In experiments on MgGeN2 (Pna21) at ambient pressure, the density is 4.41 g/cm³ (X-ray density, X-ray powder diffraction).
Task: estimate the r2SCAN result for MgGeN$_{2}$ (magnesium germanium nitride) (I$\bar{4}$2d, no. 122) (at 6 GPa).
Answer: unit cell dimension a 4.635 Å, unit cell dimension c 8.438 Å, theoretical density 4.579 g/cm3, nearest-neighbor distance averaged over all atoms 1.904 Å, smallest first-neighbour distance of germanium 1.854 Å and distance from Ge to its farthest first-shell neighbor 1.854 Å

Experiment gives NaBeAs (Ni2In type, P63/mmc) a density of 3.16 g/cm³ (directly measured density).
Task: estimate the r2SCAN result for NaBeAs (P4/nmm, no. 129).
Answer: unit cell dimension a 3.888 Å, unit cell dimension c 6.834 Å, theoretical density 3.437 g/cm3, nearest-neighbor distance averaged over all atoms 2.552 Å and average distance between As and its 4 nearest neighbours 2.353 Å

Experimentally, unstrained CaSb2O6 (P-31m) has a = 5.22, c = 5.01 Å.
Task: estimate the PBEsol result for PbSb2O6-type calcium metaantimonate (-4.5% biaxial strain in the (0001) plane).
Answer: unit cell dimension a 5.040 Å, unit cell dimension c 5.264 Å, theoretical density 5.444 g/cm3, nearest-neighbor distance averaged over all atoms 2.020 Å, smallest first-neighbour distance of antimony 1.979 Å and distance from Sb to its farthest first-shell neighbor 1.979 Å

Q: What does r2SCAN give for In$_{4}$As$_{3}$Sb (Pmm2, no. 25)?
A: The unit cell dimension a is 4.403 Å, the b is 8.819 Å, the unit cell dimension c is 6.208 Å, the theoretical density is 5.551 g/cm3 and the nearest-neighbor distance averaged over all atoms is 2.670 Å.

Q: What does r2SCAN give for SrRu2SiAs (I4mm)?
A: The unit cell dimension a is 4.213 Å, the unit cell dimension c is 10.54 Å, the theoretical density is 6.973 g/cm3, the nearest-neighbor distance averaged over all atoms is 2.559 Å and the average distance between As and its 4 nearest neighbours is 2.428 Å.

Q: What does r2SCAN give for Ni$_{3}$ZnSi$_{2}$ (P6/mmm, no. 191)?
A: The unit cell dimension a is 4.919 Å, the unit cell dimension c is 3.682 Å, the theoretical density is 6.407 g/cm3 and the nearest-neighbor distance averaged over all atoms is 2.347 Å.

Q: What does r2SCAN+rVV10 give for Mo2CrS2Se4 (P3m1) (-1% biaxial strain in the (0001) plane) (remark: not the ground state; doubtful)?
A: The unit cell dimension a is 3.192 Å, the unit cell dimension c is 19.84 Å, the theoretical density is 5.919 g/cm3, the nearest-neighbor distance averaged over all atoms is 2.446 Å, the smallest first-neighbour distance of molybdenum is 2.506 Å and the distance from Mo to its farthest first-shell neighbor is 2.506 Å.

Task: estimate the r2SCAN result for RbKNa$_{2}$S$_{2}$ (P4mm, no. 99).
Answer: unit cell dimension a 4.642 Å, unit cell dimension c 7.479 Å, theoretical density 2.418 g/cm3, nearest-neighbor distance averaged over all atoms 2.959 Å and average distance between S and its 4 nearest neighbours 2.804 Å

Task: estimate the r2SCAN result for GaBP$_{2}$ (P$\bar{4}$m2, no. 115).
Answer: unit cell dimension a 3.488 Å, unit cell dimension c 5.144 Å, theoretical density 3.781 g/cm3, nearest-neighbor distance averaged over all atoms 2.113 Å, smallest first-neighbour distance of phosphorus 2.053 Å and distance from P to its farthest first-shell neighbor 2.292 Å

Task: estimate the r2SCAN result for AgCuAl$_{2}$O$_{4}$ (P$\bar{6}$m2, no. 187).
Answer: unit cell dimension a 2.863 Å, unit cell dimension c 11.78 Å, theoretical density 5.747 g/cm3, nearest-neighbor distance averaged over all atoms 1.918 Å, smallest first-neighbour distance of oxygen 1.865 Å and distance from O to its farthest first-shell neighbor 2.111 Å

Task: estimate the r2SCAN result for LiBaAs (P$\bar{6}$m2, no. 187).
Answer: unit cell dimension a 4.519 Å, unit cell dimension c 4.594 Å, theoretical density 4.479 g/cm3 and nearest-neighbor distance averaged over all atoms 2.898 Å

In the lab, unstrained CaCuO2 (P4/mmm) shows a = 3.853, c = 3.177 Å (powder).
Q: What does r2SCAN give for infinite-layer CaCuO$_{2}$ (-0.8% biaxial strain in the (110) plane)?
A: The unit cell dimension a is 3.824 Å, the unit cell dimension c is 3.139 Å, the theoretical density is 4.906 g/cm3, the nearest-neighbor distance averaged over all atoms is 2.053 Å, the smallest first-neighbour distance of copper is 1.912 Å and the distance from Cu to its farthest first-shell neighbor is 1.912 Å.

Q: What does r2SCAN give for Mg$_{5}$Se$_{3}$Te$_{2}$ (Imm2, no. 44)?
A: The unit cell dimension a is 4.351 Å, the b is 21.89 Å, the unit cell dimension c is 6.104 Å, the theoretical density is 3.506 g/cm3, the nearest-neighbor distance averaged over all atoms is 2.618 Å and the average distance between Se and its 4 nearest neighbours is 2.596 Å.

Task: estimate the r2SCAN result for Mg$_{6}$AlSn (P4/mmm, no. 123).
Answer: unit cell dimension a 4.400 Å, unit cell dimension c 8.806 Å, theoretical density 2.839 g/cm3 and nearest-neighbor distance averaged over all atoms 3.075 Å

Experiment gives CdS (P63mc) a = 4.14, c = 6.71 Å (hexagonal) and a density of 4.8 g/cm³ (Ag-activated scintillator).
Task: estimate the r2SCAN result for wurtzite cadmium sulfide (P6$_{3}$mc, no. 186).
Answer: unit cell dimension a 4.164 Å, unit cell dimension c 6.766 Å, theoretical density 4.723 g/cm3, nearest-neighbor distance averaged over all atoms 2.544 Å and average distance between S and its 4 nearest neighbours 2.546 Å

Q: What does HSE06 give for LaLuCu$_{2}$O$_{2}$Se$_{2}$ (P4mm, no. 99)?
A: The unit cell dimension a is 3.944 Å, the unit cell dimension c is 8.821 Å, the theoretical density is 7.635 g/cm3 and the nearest-neighbor distance averaged over all atoms is 2.380 Å.

Task: estimate the r2SCAN result for RbBa$_{2}$O$_{6}$At (R$\bar{3}$, no. 148).
Answer: unit cell dimension a 6.538 Å, unit cell dimension c 14.96 Å, theoretical density 5.993 g/cm3 and nearest-neighbor distance averaged over all atoms 2.204 Å

Q: What does r2SCAN give for Zr$_{3}$AgZn$_{2}$ (P4/mmm, no. 123) (+1.6% biaxial strain in the (001) plane)?
A: The unit cell dimension a is 3.337 Å, the unit cell dimension c is 10.28 Å, the theoretical density is 7.434 g/cm3, the nearest-neighbor distance averaged over all atoms is 2.895 Å, the smallest first-neighbour distance of silver is 2.984 Å and the distance from Ag to its farthest first-shell neighbor is 3.468 Å.

Q: What does HSE06 give for Ba$_{3}$SrAg$_{4}$Se$_{6}$ (Cm, no. 8) (-1.5% biaxial strain in the (100) plane)?
A: The unit cell dimension a is 16.34 Å, the b is 4.330 Å, the unit cell dimension c is 12.76 Å, the theoretical density is 6.051 g/cm3, the nearest-neighbor distance averaged over all atoms is 2.848 Å and the smallest first-neighbour distance of strontium is 3.089 Å.

In the lab, V2CSn (P63/mmc) shows a = 2.979, c = 13.444 Å.
Q: What does PBEsol give for V$_{2}$CSn MAX phase?
A: The unit cell dimension a is 3.067 Å, the unit cell dimension c is 12.88 Å, the theoretical density is 7.360 g/cm3 and the nearest-neighbor distance averaged over all atoms is 2.236 Å.

Task: estimate the r2SCAN result for Sr$_{2}$Mg$_{3}$O$_{5}$ (Immm, no. 71) (-0.8% uniaxial strain along [001]).
Answer: unit cell dimension a 3.385 Å, b 4.122 Å, unit cell dimension c 18.43 Å, theoretical density 4.239 g/cm3, nearest-neighbor distance averaged over all atoms 2.127 Å and smallest first-neighbour distance of strontium 2.614 Å

Q: What does r2SCAN+D3(BJ) give for Hf$_{2}$ZrS$_{4}$Se$_{2}$ (Cm, no. 8)?
A: The unit cell dimension a is 6.379 Å, the b is 11.04 Å, the unit cell dimension c is 6.001 Å, the theoretical density is 5.770 g/cm3, the nearest-neighbor distance averaged over all atoms is 2.568 Å and the conventional unit cell angle β is 90.05 degrees.

Q: What does HSE06 give for Ba$_{3}$OS$_{2}$ (P$\bar{3}$m1, no. 164) (+0.8% uniaxial strain along [1-100])?
A: The unit cell dimension a is 4.323 Å, the unit cell dimension c is 10.65 Å, the theoretical density is 4.770 g/cm3, the nearest-neighbor distance averaged over all atoms is 3.008 Å, the smallest first-neighbour distance of sulfur is 3.143 Å and the distance from S to its farthest first-shell neighbor is 3.150 Å.

Measurements on Mn2SnS4 (Cmmm) find a = 7.407, b = 10.475, c = 3.667 Å (single crystal, single-crystal and powder X-ray diffraction, on the paper's own axes). Measurements on Mn2SnS4 (tetragonal) find a density of 4.15 g/cm³ (calculated from X-ray cell).
Q: What does r2SCAN give for Mn$_{2}$SnS$_{4}$ (Cmmm, no. 65)?
A: The unit cell dimension a is 7.361 Å, the b is 10.44 Å, the unit cell dimension c is 3.665 Å, the theoretical density is 4.209 g/cm3 and the nearest-neighbor distance averaged over all atoms is 2.566 Å.